Simulation summary

formula  symmetry  case  method  remark  result  experiment
Eu2Co12Ni5  R-3m  -  PBE+U  -  maximum local spin moment 6.710 μ_B  -
Lu<sub>3</sub>Mn<sub>2</sub>Si<sub>3</sub>  Cmcm  -  PBE  -  maximum local spin moment 2.480 μ_B  -
LiMn<sub>5</sub>F<sub>12</sub>  Cmmm  -  PBE+U  -  maximum local spin moment 4.660 μ_B  -
Eu<sub>2</sub>FeB<sub>4</sub>  Ibam  -  PBE+U  -  maximum local spin moment 6.710 μ_B  -
σ-Ni<sub>2</sub>P<sub>2</sub>O<sub>7</sub>  -  -1% (001) biaxial strain  PBE+U  not the ground state  maximum local spin moment 1.748 μ_B  -
Fe<sub>2</sub>OF<sub>3</sub>  Amm2  -  r2SCAN  -  maximum local spin moment 4.074 μ_B  -
K<sub>2</sub>RhF<sub>6</sub>  P-3m1  -  r²SCAN+D3(BJ)-ATM  -  maximum local spin moment 0.588 μ_B  -
NiGa<sub>2</sub>O<sub>4</sub>  R3m  +2.25% strain along the [0001] axis, no transverse cell relaxation  PBE  -  maximum local spin moment 1.487 μ_B; E<sub>strained</sub> − E<sub>unstrained</sub> 5.018 meV atom⁻¹; uniaxial stress σ (positive in tension) 6.010 GPa  -
CdFeC<sub>2</sub>O<sub>6</sub>  R-3  -  PBEsol  -  maximum local spin moment 3.491 μ_B  -
Fe<sub>3</sub>RhN  Pm-3m  -  HSEsol  -  maximum local spin moment 2.982 μ_B  -
Ca<sub>4</sub>Fe<sub>6</sub>WO<sub>16</sub>  Fmm2  -  PBE+U  -  maximum local spin moment 4.210 μ_B  -
LiMnAs  P4/nmm  -  PBEsol  -  maximum local spin moment 2.931 μ_B  ordered moment 3.72 μB (for Mn, at 1.6 K, by neutron diffraction, on a powder)